| formula | space group | case | method | result | measured |
|---|---|---|---|---|---|
| Lu5Co6Ni5 | R-3m | - | r2SCAN meta-GGA | density ρ 11.02 g/cm3; energy relative to the most stable decomposition products 13 meV per atom; atomisation energy per atom 4.89 eV/atom; density of states at the Fermi level 0.69 per eV per atom | - |
| La$_{7}$Ti$_{8}$Sb$_{8}$O$_{45}$(BO$_{3}$) | P3 | (01-11) face | r2SCAN meta-GGA | surface energy 0.91 J m-2 | - |
| ordered CoSe$_{0.5}$S$_{1.5}$ | P2$_{1}$ | - | r2SCAN meta-GGA | magnetization M 0.33 μ_B/atom | - |
| Na$_{2}$CuP | Cmcm | - | r2SCAN meta-GGA | mean atomic volume 19.3 A^3/atom | volume 20.05 Å³/atom (diffraction) |
| Ba$_{2}$GaSbO$_{6}$ | Fm-3m | K atom occupying a Ba lattice site | the study of a defect (r2SCAN, against HSE06's band edges, with one trapped carrier's self-interaction removed) | mid-gap defect formation energy in the most favourable chemical-potential limit 1.66 eV | - |
| AuVO$_{4}$ (11-2) surface | C2/c | - | r2SCAN meta-GGA | surface energy 0.50 J m-2 | - |
| Co$_{2}$CuTe | P-3m1 | - | r2SCAN meta-GGA | magnetization M 0.00 μ_B/atom | - |
| TiSiSe | P4/nmm | - | r2SCAN meta-GGA | bulk modulus K 52 GPa | - |
| Ge$_{34}$Sb$_{5}$ (001) surface | P-1 | - | r2SCAN meta-GGA | adsorption energy of the undissociated H$_{2}$O molecule with the r²SCAN meta-GGA -0.67 eV | - |
| RbLiCeO$_{3}$ | Cmcm | - | r2SCAN meta-GGA | density ρ 4.74 g/cm3; energy relative to the most stable decomposition products -7 meV per atom; atomisation energy per atom 5.19 eV/atom | - |
| MgBe3O4 | Pmn21 | - | a learned potential, on a structure that the potential relaxed and DFT didn't | volume of the MLFF-optimized structure without DFT optimization 7.75 A^3/atom; MLFF formation energy E$_{form}$ of the MLFF-optimised structure without DFT re-optimisation -3.031 eV/atom; ML-potential decomposition energy (negative if stable, structure relaxed by the potential and not by DFT) 110 meV per atom | - |
| NaTlCaLu4O8 | P2/c | - | HSE06 hybrid DFT | calculated energy gap 4.33 eV | - |
| SrC$_{2}$O$_{2}$N$_{2}$ | R3c | - | HSE06 hybrid DFT | calculated minimum vertical gap between the valence and conduction bands 5.58 eV; calculated band gap including spin-orbit coupling 5.56 eV; density ρ 3.26 g/cm3; energy relative to the most stable decomposition products -4 meV per atom | - |
| Pb$_{3}$Ru$_{3}$O$_{10}$ | I-4m2 | - | r2SCAN meta-GGA | density ρ 8.76 g/cm3; energy relative to the most stable decomposition products -1 meV per atom; atomisation energy per atom 4.73 eV/atom; density of states at the Fermi level 0.28 per eV per atom | - |
| Pd$_{6}$Zn$_{2}$Si | P-62m | - | r2SCAN meta-GGA | formation energy -0.52 eV/atom | - |
| NaLi$_{2}$Tl$_{3}$Cu$_{2}$In$_{2}$S$_{10}$ | C2 | neutral Cu vacancy, under copper-rich conditions | r2SCAN meta-GGA | E$_{f}$ 1.21 eV | - |